Calculated properties

- Nb2VIr (Ama2, No. 40): DFT (PBEsol) K0 242 GPa
- orthorhombic SnSe (Pnma, No. 62), +1.6% strain applied along the [100] axis: r2SCAN+rVV10 elastic strain energy 0.933 meV per atom, uniaxial normal stress (compression negative) 0.677 GPa
- AgZrRuRh (F-43m): DFT (PBEsol) density of states within about 0.2 eV of the Fermi energy 1.114 states/eV per atom, average Fermi velocity 2.515 10⁵ m/s, polycrystalline shear modulus in the Voigt-Reuss-Hill approximation 42.09 GPa, E_Hill 117.7 GPa, elastic stiffness constant C11 210.9 GPa, elastic stiffness constant C12 183.4 GPa
- ordered Al2Se1.5S1.5 (Cm, No. 8), -0.5% strain applied along the [001] axis: r2SCAN+D3(BJ) computed band-gap energy 1.91 eV
- HfZrTaNb5S12 (P1): DFT (PBEsol) K0 67 GPa
- MnS (Cmc21): optB88-vdW+U+SOC computed band-gap energy 2.61 eV
- CaAlF6 (Fm-3m, No. 225): HSEsol (remark: without LO-TO splitting) top zone-centre optical mode 607 cm-1
- Sr2Ag2PAs (P-6m2), at 2 GPa: HSE06 hybrid DFT computed band-gap energy 0.71 eV
- KAlSeTe (I212121, No. 24): PET-MAD-S 1.6 (machine-learned potential) polycrystalline shear modulus in the Voigt-Reuss-Hill approximation 9.74 GPa, E_Hill 25.80 GPa, Hill-averaged Poisson ratio 0.324, longitudinal wave velocity of the polycrystalline aggregate 3.293 km s⁻¹, polycrystalline transverse sound velocity 1.681 km s⁻¹, θD^el 175.1 K
- MgLuCu3Ag (R3m, No. 160): PET-OMAD-S (machine-learned potential) (remark: without LO-TO splitting) top zone-centre optical mode 273 cm-1
- orthorhombic YInO3: MACE-MPA-0 (machine-learned potential) (remark: without LO-TO splitting) top zone-centre optical mode 603 cm-1 [expt.: YInO3 (P63cm): highest zone-centre phonon = 611 cm⁻¹ (powder, 295 K, Raman)]
- Li2ZnSiS2Se2 (C2, No. 5): MACE-MPA-0 (machine-learned potential) volume 21.2 Å³ per atom